Computed values

Crystal, Symmetry, System, Functional, Remark, Result, lab value
Bi3SbTe6, -, sheet, PET-MAD-S 1.6+D3(BJ) (machine-learned potential), -, enthalpy of formation -0.19 eV per atom, -
AlAsGaN, R3m, -, rSCAN, -, electronic density of states near the Fermi level (within about 0.2 eV) 0.297 states/eV per atom, -
Ga2Te4Zn, Fmm2, -, PBEsol, doubtful: it includes the strain energy of another functional's geometry, energy per atom referenced to the I-4 atomic arrangement 6.260 meV atom⁻¹, -
CuMgO2, P4mm, using the MgSnO2 cell parameters, revPBE+D3(BJ), -, average Fermi velocity 6.043 10⁵ m/s, -
CoB, Pnma, +0.8% biaxial strain in the (001) plane, PET-MAD-S 1.6 (machine-learned potential), -, atomic volume 7.6 Å3/atom, unstrained CoB (Pnma): volume 7.86 Å³/atom (diffraction)
ordered In0.5Ga0.5S, R3m, -, PET-MAD-S 1.6+D3(BJ) (machine-learned potential), -, atomic volume 23.7 Å3/atom, -
BiO4Se2Y3, Amm2, +1% biaxial strain parallel to (010), PBEsol, -, strain-induced change in total energy 1.704 meV atom⁻¹; average of the two in-plane principal stresses (tension taken as positive) 1.704 GPa, -
AuInO, Pma2, -, rev-vdW-DF2, -, atomic volume 20.3 Å3/atom, -